- Al2AsSb (P3m1): DFT (PBE) C33 120.9 GPa, C44 26.41 GPa
- Al2BAs3 (P3m1), lattice parameters set to Ga2BAs3 values: DFT (PBE) C33 182.8 GPa, C44 41.67 GPa, Poisson's ratio νH in the Hill approximation 0.246, longitudinal wave velocity of the polycrystalline aggregate 5.937 km/s, polycrystalline transverse sound velocity 3.444 km/s, Debye temperature derived from elastic moduli 416.4 K
- GaN (P-6m2): r²SCAN+rVV10 C33 36.56 GPa, C44 19.69 GPa, Poisson's ratio νH in the Hill approximation 0.292 [measured: GaN (P63mc): Poisson's ratio = 0.255 (isotropic average of measured elastic constants)]
- GeSi5 (P3m1): DFT (r2SCAN) C33 201.4 GPa, C44 61.25 GPa, Poisson's ratio νH in the Hill approximation 0.210, Vickers hardness predicted by an empirical model 10.20 GPa, longitudinal wave velocity of the polycrystalline aggregate 8.003 km/s, polycrystalline transverse sound velocity 4.850 km/s
- In2BAs3 (P3m1): DFT (PBE) C33 138.9 GPa, C44 26.78 GPa, Poisson's ratio νH in the Hill approximation 0.312, Vickers hardness predicted by an empirical model 3.745 GPa, longitudinal wave velocity of the polycrystalline aggregate 4.153 km/s, polycrystalline transverse sound velocity 2.171 km/s
- SnCdSeTe (R3m): DFT-LDA C33 76.46 GPa, C44 28.08 GPa, Poisson's ratio νH in the Hill approximation 0.324, longitudinal wave velocity of the polycrystalline aggregate 3.602 km/s, polycrystalline transverse sound velocity 1.840 km/s, Debye temperature derived from elastic moduli 207.0 K
- Sr3V2O8 (R-3m): DFT (PBEsol) C33 214.5 GPa, C44 31.37 GPa, Poisson's ratio νH in the Hill approximation 0.322, longitudinal wave velocity of the polycrystalline aggregate 5.506 km/s, polycrystalline transverse sound velocity 2.823 km/s, Debye temperature derived from elastic moduli 392.4 K
- InTe (P6_3/mmc): PBE+D3(BJ) C33 35.92 GPa, C44 9.25 GPa, Poisson's ratio νH in the Hill approximation 0.265
- Mg3ZnO4 (R-3m): DFT-LDA C33 362.8 GPa, C44 97.02 GPa, Poisson's ratio νH in the Hill approximation 0.248, longitudinal wave velocity of the polycrystalline aggregate 8.516 km/s, polycrystalline transverse sound velocity 4.931 km/s, Debye temperature derived from elastic moduli 780.5 K
- w-AlN: DFT (PBE) C33 355.3 GPa, C44 112.2 GPa [measured: C33 = 395 GPa (wurtzite), C44 = 125 GPa]
- Cs2Te (P63/mmc): DFT (PBEsol) C33 20.83 GPa, C44 7.10 GPa
- ScInN2 (P4/mmm): DFT (PBEsol) C33 310.9 GPa, C44 129.2 GPa, Poisson's ratio νH in the Hill approximation 0.242, longitudinal wave velocity of the polycrystalline aggregate 7.378 km/s, polycrystalline transverse sound velocity 4.303 km/s, Debye temperature derived from elastic moduli 621.6 K